Compound & Space group & System & Theory & Result & measured \\
\hline
Sr2AgAl & P4/mmm & - & HSE06 hybrid DFT & calculated band gap 0.00 eV & - \\
zirconium germanate (ZrGeO$_4$) & Cmmm & - & r2SCAN meta-GGA & atomic volume 11.1 Å³/atom & ZrGeO4 (I41/a): volume 10.41 Å³/atom (diffraction) \\
CaSiTeO$_6$ & P$\bar{6}$c2 & +4.5% uniaxial deformation along [0001] & DFT (PBEsol) & atomic volume 12.3 Å³/atom & - \\
AgPd$_2$Pt$_2$ & C2/m & - & PET-MAD-S 1.6 (machine-learned potential) & highest Γ-point phonon frequency of the simulation cell 208.2 cm⁻¹ & - \\
In$_3$Au$_6$Nb$_2$Ta & Cmmm & - & HSEsol & calculated band gap 0.00 eV & - \\
AgPtTi & P4/nmm & - & r2SCAN meta-GGA & min. optical phonon freq. at Γ (imag. as negative) 73.44 cm⁻¹ & - \\
ZnCuPtW & F$\bar{4}$3m & - & PET-OMAD-S (machine-learned potential) & atomic volume 14.1 Å³/atom & - \\
CoCu & Amm2 & - & r2SCAN meta-GGA & calculated band gap 0.00 eV & - \\